First-principles data

In the lab, TiSe2 (P-3c1) shows a band gap of 0.09 eV (film, 3 layers, 10 K, ARPES). At the HSE06 level, TiSe<sub>2</sub> (titanium diselenide) in P2<sub>1</sub>/c, monoclinic shows a calculated lowest direct bandgap of 0.791 eV. At the r2SCAN level, Ba2SrPbPt2O6 in Cm (-1.6% biaxial strain in the (010) plane) (remark: doubtful) shows a calculated lowest direct bandgap of 1.287 eV. At the PBE0 level, SnGeSi<sub>4</sub> in I-4m2, tetragonal ([110]–[001] shear strain: +3.6%) shows a calculated lowest direct bandgap of 1.436 eV. According to HSE06, HgZn<sub>3</sub>Te<sub>4</sub> in P3m1, trigonal has a calculated lowest direct bandgap of 1.248 eV.